First-principles data

## tetragonal SrSnHf2O6 (P4/mmm)
r2SCAN0 results
calculated E_g: 5.18 eV

## monoclinic Si3Ge3N8 (Cc)
PBE results
calculated E_g: 3.50 eV

## monoclinic Hf2Ti5N7 (C2/m), C2/m order with 48% unlike pairs
r²SCAN results
calculated E_g: 0.00 eV

## orthorhombic ZnF2 (zinc fluoride) (Pbcn)
revPBE results
calculated E_g: 3.63 eV
observed: ZnF2 (P42/mnm): band gap 7.0 eV

## trigonal W4SSe7 (P3m1), +2.4% uniaxial strain along [1-100]
HSE06@PBE results
calculated E_g: 1.12 eV

## hexagonal Sr3SeTe2 (P-6m2)
HSE06 results
calculated E_g: 2.71 eV

## cubic strontium stannate (Pm-3m)
HSE06@PBE results
calculated E_g: 3.18 eV
observed: SrSnO3 (Pnma): optical gap 3.88 eV (298 K, direct allowed, undoped sample, UV-visible absorption)

## hexagonal SiO2 (silica) (P6322), -0.75% biaxial strain in the (11-20) plane
PBE+D3 results
calculated E_g: 5.47 eV
observed: unstrained SiO2 (P3121): band gap 8.6 eV (XPS valence edge plus core-level electron energy loss onset)